Simulation summary

r²SCAN+rVV10 predicts that the Cs-Au-Tl compound CsAu$_{2}$Tl (R$\bar{3}$m) has a volume of 32.3 Å^3/atom.
r²SCAN+D4 predicts that β-cadmium monouranate has a volume of 14.1 Å^3/atom. Measurements on CdUO4 (Cmmm) find a volume of 14.09 Å³/atom (diffraction).
r²SCAN+D4 predicts that h-boron nitride (P6$_{3}$/mmc) has a volume of 8.9 Å^3/atom. In the lab, BN (P63/mmc) shows a volume of 9.04 Å³/atom (diffraction).
PBEsol gives lanthanum palladium boride (LaPd$_{7}$B$_{2}$) (P$\bar{6}$m2) a volume of 17.9 Å^3/atom.